Simulation summary

Q: What does PBEsol give for SnGeSi2O8 (P3, no. 143) (at 4 GPa)?
A: The volume is 17 Å³ per atom.

Task: estimate the rev-vdW-DF2 result for Ti2WMoTe8 (P-6m2, no. 187) (under uniaxial strain of -0.8% in the [1-100] direction).
Answer: volume 26 Å³ per atom

Q: What does Stillinger-Weber (force field) give for β-mercury sulfide?
A: The volume is 25 Å³ per atom.
In the lab, it shows a volume of 25.05 Å³/atom (diffraction).

Task: estimate the LDA result for rocksalt scandium antimonide (Fm-3m, no. 225) (under uniaxial strain of +2% in the [001] direction).
Answer: volume 24 Å³ per atom
As measured, unstrained ScSb (Fm-3m) has a volume of 25.05 Å³/atom (diffraction).

Q: What does PET-OMAD-S+D3(BJ) (machine-learned potential) give for antimony telluride (R-3m, no. 166)?
A: The volume is 30 Å³ per atom.
When Sb2Te3 (R-3m) is measured, the volume is 31.24 Å³/atom (diffraction).

Task: estimate the LDA result for Au3Sn2Bi2 (Cm, no. 8) (at 9 GPa).
Answer: volume 22 Å³ per atom

Task: estimate the PBEsol result for Zn4TeO7 (F-43m).
Answer: volume 13 Å³ per atom

Task: estimate the PBEsol result for NaPb2O6I (Fm-3m, no. 225).
Answer: volume 13 Å³ per atom

Task: estimate the r2SCAN result for Pb2SnNb3O9 (P-3m1, no. 164) (+0.8% (0001) biaxial strain).
Answer: volume 13 Å³ per atom

Q: What does PET-OMAD-S+D3(BJ) (machine-learned potential) give for titanium orthosilicate (Cmmm, no. 65) (at 5 GPa)?
A: The volume is 9 Å³ per atom.

Task: estimate the SevenNet-l3i5 (machine-learned potential) result for WCo3Si4 (R3, no. 146).
Answer: volume 12 Å³ per atom

Q: What does LDA give for α-Zr (P63/mmc)?
A: The volume is 22 Å³ per atom.
Experimentally, it has a volume of 23.28 Å³/atom (diffraction).

Q: What does PBE+U give for Gd3Pt4Ge6 (P21/m, no. 11)?
A: The volume is 20 Å³ per atom.

Task: estimate the r2SCAN result for NbMoN2 (P-3m1, no. 164) (at 5 GPa).
Answer: volume 10 Å³ per atom

Task: estimate the SevenNet-0 (machine-learned potential) result for MgHg3S3Se (Pm, no. 6) (+1% (001) biaxial strain).
Answer: volume 27 Å³ per atom

Task: estimate the MACE-MPA-0+D3(BJ) (machine-learned potential) result for Mg2ZnCl6 (C2/m).
Answer: volume 22 Å³ per atom

Q: What does PET-OMAD-S (machine-learned potential) give for calcium selenogallate (I-4, no. 82)?
A: The volume is 25 Å³ per atom.
As measured, CaGa2Se4 (Fddd) has a volume of 25.00 Å³/atom (diffraction).

Task: estimate the PET-MAD-S 1.6 (machine-learned potential) result for BaFCl (F-43m, no. 216) (at 4 GPa).
Answer: volume 25 Å³ per atom
In the lab, BaFCl (P4/nmm) at ambient pressure shows a volume of 23.56 Å³/atom (diffraction).

Task: estimate the PBE result for SbNb2AsO10 (Pm, no. 6) (+2.4% (001) biaxial strain).
Answer: volume 14 Å³ per atom

Task: estimate the PET-OMat-S+D3(BJ) (machine-learned potential) result for Sb4S3Te3 (C2/m, no. 12) (+1% (001) biaxial strain).
Answer: volume 29 Å³ per atom

Q: What does PET-OMAD-S (machine-learned potential) give for In2Ga3Al3N8 (Pm, no. 6) (-0.5% (100) biaxial strain)?
A: The volume is 12 Å³ per atom.

Q: What does PBE give for CdSnS2 (I4/mcm, no. 140) (remark: doubtful: it relaxed to a cell whose proportions differ from the given one's by over 8%)?
A: The volume is 34 Å³ per atom.

Q: What does revPBE give for HfZrO4 (P-4m2) (+1.5% biaxial strain in the (001) plane)?
A: The volume is 12 Å³ per atom.

Q: What does PET-OMat-S (machine-learned potential) give for Na2NiCoAs2 (P-4m2, no. 115) (-1.5% (110) biaxial strain)?
A: The volume is 18 Å³ per atom.